Computed values

compound, symmetry, method, result, lab value
trigonal Bi7Lu4PbTe18, "P-3m1, #164", r2SCAN+rVV10, modulus of rigidity 14 GPa; modulus of elasticity 37 GPa, -
FeSi-type GaPt, -, the RPA on formation and cohesion (on r2SCAN's orbitals), compound formation energy from RPA total energies -0.70 eV per atom; RPA cohesive energy 4.85 eV per atom, "formation enthalpy -114.6 kJ/mol (298 K, direct synthesis calorimetry)"